r2SCAN run on Mn1 Se4 Tl2 [I-42d, #122] finished: cell volume per atom = 31.7 Å^3/atom
r2SCAN run on Ag2 F5 K2 [P2_1/m, #11] finished: cell volume per atom = 17.4 Å^3/atom
r2SCAN+rVV10 run on I1 Ir1 La1 [P-3m1, #164] finished: cell volume per atom = 31.8 Å^3/atom
r2SCAN run on Hg1 O2 Pb1 [R-3m, #166] finished: cell volume per atom = 20.7 Å^3/atom
PBE run on BaTe2 [I4/mmm] finished: cell volume per atom = 43.2 Å^3/atom
r2SCAN run on Be3 Ge4 Sc4 [P3m1, #156] finished: cell volume per atom = 16.6 Å^3/atom
PBE run on Cr1 H1 O2 [Pmn2_1, #31] finished: cell volume per atom = 7.9 Å^3/atom; vs experimental value: volume 7.82 Å³/atom (diffraction)
r2SCAN run on Hg2 Y1 [I4/mmm, #139] finished: cell volume per atom = 24.1 Å^3/atom; vs experimental value: Hg2 Y1 (P6/mmm): volume 23.23 Å³/atom (diffraction)
HSE06 run on K2Te [Fm-3m] finished: cell volume per atom = 45.8 Å^3/atom; vs experimental value: volume 46.50 Å³/atom (diffraction)
r2SCAN+rVV10 run on Au1 K2 Rb1 Si4 [P-4m2, #115] finished: cell volume per atom = 30.3 Å^3/atom
r2SCAN+U+rVV10 run on VTcBr6 [R-3] finished: cell volume per atom = 25.6 Å^3/atom
r2SCAN run on K2 Li14 O14 Zr3 [Immm, #71] finished: cell volume per atom = 10.6 Å^3/atom; vs experimental value: volume 10.60 Å³/atom (diffraction)
r2SCAN+rVV10 run on Al2 Mg2 S3 Te2 [Imm2, #44] finished: cell volume per atom = 26.0 Å^3/atom
r2SCAN run on VMoNi4 [Pmmm] finished: cell volume per atom = 11.6 Å^3/atom
r2SCAN run on F6 P1 Rb1 [R-3, #148] finished: cell volume per atom = 14.2 Å^3/atom
r2SCAN run on La1 Mg1 Sb1 [I4/mmm, #139] finished: cell volume per atom = 28.2 Å^3/atom
r2SCAN run on Ba1 Cs2 O7 Pa2 [I4/mmm, #139] finished: cell volume per atom = 19.6 Å^3/atom
r2SCAN run on wurtz-stannite AgCd2GaS4 finished: cell volume per atom = 23.5 Å^3/atom; vs experimental value: volume 23.30 Å³/atom (293 K, diffraction)
r2SCAN0 run on Ac1 Br6 K3 [R3, #146] finished: cell volume per atom = 41.4 Å^3/atom
r2SCAN+U run on B6 Ni2 O11 [C2, #5] finished: cell volume per atom = 7.7 Å^3/atom
r2SCAN+rVV10 run on Ge2 Ni2 Tl1 [I4/mmm, #139] finished: cell volume per atom = 18.5 Å^3/atom
PBE run on Ga1 Sc3 [Pm-3m, #221] finished: cell volume per atom = 21.2 Å^3/atom
r2SCAN+rVV10 run on BaCO3·H2O [P2_1/m, #11] finished: cell volume per atom = 12.3 Å^3/atom
r2SCAN run on Co2 K1 Sb2 [I4/mmm, #139] finished: cell volume per atom = 24.2 Å^3/atom